At the rev-vdW-DF2 level, BiSeI (P21/m) (-1% biaxial strain in the (100) plane) shows a calculated minimum direct band gap of 1.393 eV. When BiSeI (Pnma) is measured, the smallest direct gap is 1.39 eV (film, room-temperature photoluminescence peak).
According to evGW0@PBEsol, CsGeSbI6 (No. 149) has a calculated minimum direct band gap of 3.768 eV.
According to HSE06 hybrid DFT, chalcopyrite MgSiP2 (I-42d) (-1.5% uniaxial strain along [110]) has a calculated minimum direct band gap of 2.071 eV, a hole effective mass (harmonic mean over directions) of 0.362 m_0, a strain energy E_s of 1.318 meV per atom and an applied uniaxial stress (σ > 0 for tension) of -1.354 GPa. In the lab, unstrained MgSiP2 (chalcopyrite, I-42d) shows a band gap of 2.34 eV (UV-vis-NIR transmittance).
At the r2SCAN+D3(BJ) level, C10H6Al2F4N4 (C2/m) (on the lattice of C10H6Ga2F4N4) shows a calculated minimum direct band gap of 4.244 eV.
According to revPBE0, Zn6Hg2S6TeSe (Imm2) has a calculated minimum direct band gap of 2.398 eV.
According to PBE0, LiAlSiGeO6 (P2) (-0.5% biaxial strain in the (010) plane) has a calculated minimum direct band gap of 7.205 eV.
At the BEEF-vdW level, La3Y2AlO9 (No. 156) (in the unit cell of La3Y2ScO9) shows a calculated minimum direct band gap of 2.583 eV.
At the r2SCAN meta-GGA level, chalcopyrite CuGaS2 ([100] axis strained by +1.5%, remaining dimensions unchanged) shows a calculated minimum direct band gap of 1.177 eV. Experiment gives unstrained CuGaS2 (chalcopyrite, I-42d) a band gap of 2.5 eV.
According to MN12-SX, PdGeS2Se (No. 12) has a calculated minimum direct band gap of 1.966 eV.
At the BLYP level, ordered Ge0.5Sn0.25Si0.25O2 (No. 47) (uniaxially strained by -2% along [001]) shows a calculated minimum direct band gap of 1.564 eV.
At the SCAN+rVV10 level, C10H12N2 (No. 9) shows a calculated minimum direct band gap of 2.987 eV.
According to DFT-LDA, ordered Sn1.5Ge1.5Cl8 (No. 1) has a calculated minimum direct band gap of 1.526 eV.
According to HSE06+D3, ScNbF8 (Amm2) has a calculated minimum direct band gap of 6.319 eV and an optical transition energy (median) of 12.25 eV.
According to HSE06 hybrid DFT, Ge4RuP4 (No. 1) ([100] axis strained by -2.25%, remaining dimensions unchanged) has a calculated minimum direct band gap of 1.883 eV, a strain energy E_s of 5.983 meV per atom and an applied uniaxial stress (σ > 0 for tension) of -4.723 GPa.
According to AM05, chalcopyrite AgAlS2 (No. 122) (ε_biax = -1% in the (100) plane) has a calculated minimum direct band gap of 1.941 eV. In experiments on unstrained AgAlS2 (I-42d), the band gap is 3.13 eV (single crystal, room-temperature gap).
According to HSE06 hybrid DFT, ordered Ga0.2Al0.8P0.4As0.6 (No. 160) (under +1.8% shear between [11-20] and [0001]) has a calculated minimum direct band gap of 2.505 eV, a strain energy E_s of 0.955 meV per atom and a shear stress component of 0.766 GPa.